TaTiSi$_2$ in #65, (100) facet, 5.4 Å film / PBE / vacuum work function 4.15 eV
C in #166, two-dimensional crystal, 2 layers / LDA (remark: doubtful) / vacuum work function 4.50 eV; vs measured: C (graphene, P63/mmc): work function 4.39 eV (monolayer, threshold X-PEEM)
Mo$_3$TlTe$_3$ in #176, (0001) facet, 11.5 Å film / PBE / vacuum work function 4.52 eV
ReSTe in #216, (001) facet, 15.0 Å film / PBEsol / vacuum work function 4.76 eV
NbBSi2 in R3m, (11-20) surface, 7.8 Å film / PBE / vacuum work function 4.33 eV
NiMn in R-3m, (10-10) surface, 6.3 Å film / PBEsol (remark: doubtful) / vacuum work function 4.85 eV
CuScAsCl in #160, two-dimensional crystal, 3 layers / PBE+D3(BJ) (remark: doubtful) / vacuum work function 3.68 eV
C54-TiSi$_2$, (001) facet, 8.6 Å film / PBE / vacuum work function 3.68 eV; vs measured: TiSi2 (Fddd): work function 4.1 eV
MnFeGaBi in #31, (100) facet, 8.2 Å film / PBE / vacuum work function 4.21 eV
trigonal Te, (10-11) facet, 8.4 Å film / PBE / vacuum work function 5.19 eV; vs measured: Te (P3121): work function 4.8 eV (photoelectric)
PtNiSi$_2$ in #31, (100) facet, 5.2 Å film / PBEsol / vacuum work function 4.78 eV
BiSbSe$_3$, P dopant on a Se site (PSe) (next to 3 Sb) in a sheet, 1 in 21 / PBEsol (remark: doubtful) / vacuum work function 5.50 eV
3R-NbS$_2$ in #160, two-dimensional crystal, 5 layers / PBE+D3(BJ) / vacuum work function 6.10 eV
PdNiSi$_2$ in #26, (010) facet, 17.8 Å film / PBE / vacuum work function 4.29 eV
HfTiGeSi$_3$ in #5, (100) facet, 8.6 Å film / PBE / vacuum work function 4.06 eV
V$_2$HfTa$_2$C$_5$ in #71, (010) facet, 6.6 Å film / PBE / vacuum work function 3.33 eV
orthorhombic PtSi, (100) facet, 8.4 Å film / LDA / vacuum work function 5.18 eV; vs measured: PtSi (Pnma): work function 5.4 eV (300 K)
MnP-type NiSi in #62, (100) facet, 13.0 Å film / vdW-DF-C09 / vacuum work function 4.83 eV; vs measured: NiSi (Pnma): work function 4.7 eV
SnSb2Te4, In substituting for Sn in a sheet, 1 in 4 / PBE / vacuum work function 4.70 eV
CoMn in #221, (110) facet, 4.0 Å film / PBEsol / vacuum work function 4.76 eV
RuGe in #221, (110) facet, 4.2 Å film / PBEsol (remark: doubtful) / vacuum work function 4.77 eV
face-centered cubic Rh, (111) facet, 10.9 Å film / PBE / vacuum work function 5.16 eV; vs measured: work function 5.4 eV (fcc, (111) face)
SnSi$_2$CGe$_2$ in #119, (100) facet, 5.5 Å film / WC / vacuum work function 4.80 eV
Sn$_2$CuO$_3$ in #129, two-dimensional crystal, 1 layer / LDA / vacuum work function 4.33 eV